Computed values

| formula | space group | functional | bulk modulus K [GPa] | measured |
|---|---|---|---|---|
| ScTaC | F-43m | r²SCAN | 140 | - |
| TaB | I41/amd | r²SCAN | 301 | TaB (Cmcm): bulk modulus 302 GPa (compression measurement) |
| AsCaSn | P4/nmm, tetragonal | GGA-PBEsol | 46 | - |
| MnFe3GeTe2Br2 | P3m1 | r²SCAN | 25 | - |